First-principles data

r²SCAN+rVV10 predicts that BaCu2Te2 (space group Pnma) has an enthalpy of formation of -0.87 eV atom⁻¹.
r²SCAN+U predicts that monoclinic FeFrO6Sn2 (space group P2/m, no. 10) has a theoretical smallest direct gap of 2.71 eV.
r²SCAN+U gives MnTaO4 (space group P-1) a maximum local magnetic moment of 3.33 μ_B, a μ0M of 0.00 T and an energy advantage of parallel spin alignment over the best alternative arrangement of -15 meV per magnetic atom.
r²SCAN+U predicts that MgFe(SO4)2 (space group C2/m) has an average volume per atom of 11.3 A^3/atom.
DD-r²SCANH with spin-orbit coupling gives hexagonal Y3CHSe2 (space group P6_3/mmc, no. 194) a theoretical band gap Eg of 1.49 eV.
DFT (PBE) gives orthorhombic Au2Tm (space group Imma, no. 74) a ρ_calc of 14.38 g/cc, an E_compound − E_competing phases of 127 meV per atom and a DOS at EF of 0.45 per eV per atom.
DFT (r2SCAN) predicts that GdPt2Ge2 (space group P21/c) has an energy released on N2 uptake of 1.40 eV per molecule and a gravimetric N2 uptake in the first step of 2.0 %.
hybrid DFT (HSE06) gives orthorhombic Cs2Hg2O3 (space group Imm2, no. 44) a theoretical smallest direct gap of 3.68 eV.
DFT (r2SCAN) predicts that tetragonal BIr5Sc2Si2 (space group P4/mbm, no. 127) has a net magnetization of 0.00 μB/atom.
the Wannier-Mott model (on r²SCAN's masses and permittivity) predicts that orthorhombic CdHg4O5 (space group Imm2, no. 44) has a Wannier–Mott exciton Rydberg energy Ry* of 0.224 eV and an exciton radius in the hydrogenic Wannier-Mott model of 5.6 Å.
DFT (r2SCAN) gives calcite-type vanadium borate a maximum local magnetic moment of 1.60 μ_B, a μ0M of 0.52 T and an energy advantage of parallel spin alignment over the best alternative arrangement of 11 meV per magnetic atom. In experiments on VBO3 (R-3c), the net moment is 0.362 μB/atom (from static magnetisation).
DFT (PBE) predicts that tetragonal Hf2Rh (space group I4/mcm, no. 140) has an enthalpy of formation of -0.56 eV atom⁻¹. As measured, Hf2Rh (Fd-3m) has a formation enthalpy of -201 kJ/mol (give or take 0.016).